At the PET-OMat-S (machine-learned potential) level, K2TaNbO6 (space group P4/mmm) (+1.2% uniaxial strain along [001]) shows a cell volume per atom of 13.3 Å3/atom.
According to GGA-PBEsol, InGaAlP₃ (space group P3m1, No. 156) has a direction-averaged hole mass mh (harmonic mean) of 0.235 mₑ, a VRH shear modulus G of 42.07 GPa, a Hill Young's modulus EH of 107.0 GPa, an elastic stiffness coefficient c11 of 140.0 GPa and an elastic stiffness coefficient c12 of 48.67 GPa.
According to MACE-MPA-0 (machine-learned potential), Zn₅S₄Se (space group R3m, No. 160) has a cell volume per atom of 20.9 Å3/atom.
According to GGA-PBEsol, wurtzite indium monoarsenide has a lowest optical phonon frequency at Γ (imaginary shown as negative) of 37.70 1/cm.
According to GGA-PBE, cubic SrTiO3 (space group Pm-3m) has a calculated minimum direct band gap of 2.200 eV. As measured, SrTiO3 (Pm-3m) has a smallest direct gap of 3.75 eV (perovskite, ellipsometry).
At the SCAN level, a two-dimensional crystal of Hf₄TiSnS₁₂ shows an E_vac − E_CBM of 5.86 eV.
At the PET-MAD-S 1.6 (machine-learned potential) level, beta-Sn3N4 (space group P63/m) shows a formation energy of 0.20 eV/atom.
At the LDA level, Sc₂InGaO₆ (space group P3̄m1, No. 164) (ε_biax = -2% in the (0001) plane) shows a cell volume per atom of 11.4 Å3/atom.
At the GGA-PBEsol level, diphosphorus pentaselenide (space group Fdd2, No. 43) shows a formation energy of 0.13 eV/atom.
At the mBJ level, Na₆AsPO₈ (space group P23, No. 195) (at 7.5 gigapascals) shows an electron band mass of 0.74 mₑ.
At the GGA-PBEsol level, titanium disilicide (space group Fm3̄m, No. 225) (remark: without LO-TO splitting) shows a highest phonon wavenumber at q = 0 (without LO–TO splitting) of 308 1/cm.
According to PET-OMat-S+D3(BJ) (machine-learned potential), a sheet of Fe2SSe (+3% uniaxial strain along a shortest lattice vector) has an E_strained − E_unstrained of 3.815 meV/atom and a σ2D (uniaxial, tensile positive) of 1.370 N/m.
At the LDA level, WMoS₄ (space group P6̄m2, No. 187) ((0001) biaxial strain, ε∥ = +4.5%, ε⊥ = 0) shows an E_strained − E_unstrained of 60.35 meV/atom and an average in-plane normal stress (+ tensile, − compressive) of 11.78 GPa.
At the PBE+D3(BJ) level, HfReS2Te2 (space group P3m1) shows a volumetric mass density of 8.417 g cm⁻³, a mean nearest-neighbor separation of 2.575 Å, an a-axis length of 3.503 Å, a lattice parameter c of 12.70 Å and a mean distance d_avg of the 6 nearest atoms from the Hf site of 2.700 Å.
At the GGA-PBE level, HfSiO4 (space group Cmmm) shows a bulk modulus B0 of 237 GPa.
According to GGA-PBEsol, AgLiCl₂ (space group R3̄m, No. 166) (under uniaxial strain of -1% in the [0001] direction) has an E_strained − E_unstrained of 0.229 meV/atom and a longitudinal stress in uniaxial tension (+) or compression (−) of -0.317 GPa.
According to PBE+U, V4Ni2O9F3 (space group Amm2) has a cell volume per atom of 10.9 Å3/atom.
At the GGA-PBE level, zincblende mercury(II) selenide shows a VRH shear modulus G of 13.71 GPa, a Hill Young's modulus EH of 37.18 GPa, an elastic stiffness coefficient c11 of 52.68 GPa, an elastic stiffness coefficient c12 of 38.20 GPa, an elastic stiffness coefficient c44 of 20.99 GPa and a ν (Hill average) of 0.356. In experiments on it, the shear modulus is 14.8 GPa (isotropic average of measured elastic constants), the C11 is 61 GPa (cubic), the C12 is 51.9 GPa, the C44 is 22.7 GPa (ultrasonic wave velocities) and the Poisson's ratio is 0.361 (isotropic average of measured elastic constants).
At the AM05 level, rocksalt hafnium(IV) carbide (space group Fm3̄m, No. 225) shows a ν (Hill average) of 0.198, an isotropic aggregate VP of 6.327 km/s, a transverse acoustic velocity vT in polycrystalline form of 3.883 km/s and a θD from the mean sound velocity of 554.2 K. As measured, HfC (Fm-3m) has a Poisson's ratio of 0.17 (rock salt) and a Debye temperature of 461 K (NaCl type, 298 K, diffraction, X-ray Debye-Waller factors).
At the GGA-PBE level, InGa₂N₃ (space group I4̄m2, No. 119) shows an elastic stiffness coefficient c33 of 216.4 GPa, an elastic stiffness coefficient c44 of 109.0 GPa, a ν (Hill average) of 0.276, an estimated Vickers hardness (empirical correlation) of 11.93 GPa, an isotropic aggregate VP of 6.427 km/s and a transverse acoustic velocity vT in polycrystalline form of 3.576 km/s.
At the r²SCAN level, Cs2TaNbO6 (space group Pmm2) (-3.6% biaxial strain in the (001) plane) shows an average in-plane normal stress (+ tensile, − compressive) of -7.351 GPa.
At the GGA-PBE level, TiSi2O6 (space group C222) shows a calculated minimum direct band gap of 4.096 eV.
At the LDA level, SnSiGe₂ (space group P3m1, No. 156) (ε_biax = +3% in the (0001) plane) shows an a-axis length of 4.186 Å, a lattice parameter c of 6.682 Å, a volumetric mass density of 4.782 g cm⁻³, a mean nearest-neighbor separation of 2.505 Å, a shortest Si nearest-neighbour distance of 2.516 Å and a maximum distance from Si to its first-shell neighbors of 2.591 Å.
According to HSE, a sheet of SnGeBi4Se8 has a calculated minimum direct band gap of 1.286 eV.
According to GGA-PBEsol, Sr3HfSnO7 (space group I4mm) has a cell volume per atom of 14.3 Å3/atom.
According to GGA-PBE, CsLiTa2O6 (space group R3m) has a volumetric mass density of 7.192 g cm⁻³, a mean nearest-neighbor separation of 2.023 Å, an a-axis length of 5.750 Å, a lattice parameter c of 14.46 Å and a mean distance d_avg of the 12 nearest atoms from the Cs site of 2.905 Å.
At the revPBE level, MnRh (space group Pm3̄m, No. 221) (ε_biax = -1% in the (001) plane) shows a DOS within ~0.2 eV of EF of 0.822 states/eV per atom, a spin polarization around the Fermi energy of 80.02 %, a maximum local spin moment of 3.447 μ_B, an E_strained − E_unstrained of 2.161 meV/atom and an average in-plane normal stress (+ tensile, − compressive) of -2.268 GPa. Experiment gives unstrained MnRh (tetragonal CuAu (L1_0) type, P4/mmm) an ordered moment of 2.3 μB (for Mn, 77 K, neutron diffraction).
At the r²SCAN level, MnCu (space group R-3m) (remark: doubtful: it includes the strain energy of another functional's geometry) shows a formation energy of 0.54 eV/atom.
At the GFN1-xTB (tight binding) level, wurtzite SiGe (space group P6₃mc, No. 186) shows a cell volume per atom of 23.2 Å3/atom.
According to PBE+U, CsHgVF₆ (space group Imma, No. 74) has a maximum local spin moment of 1.870 μ_B.
At the SevenNet-l3i5 (machine-learned potential) level, Ta₆AuCu (space group Pm3̄, No. 200) shows a VRH shear modulus G of 49.04 GPa, a Hill Young's modulus EH of 135.4 GPa, an elastic stiffness coefficient c11 of 297.0 GPa, an elastic stiffness coefficient c12 of 135.5 GPa and an elastic stiffness coefficient c44 of 34.71 GPa.
At the r²SCAN level, MgZnO₂ (space group Pmn2₁, No. 31) (remark: doubtful: it includes the strain energy of another functional's geometry) shows a formation energy of -2.30 eV/atom.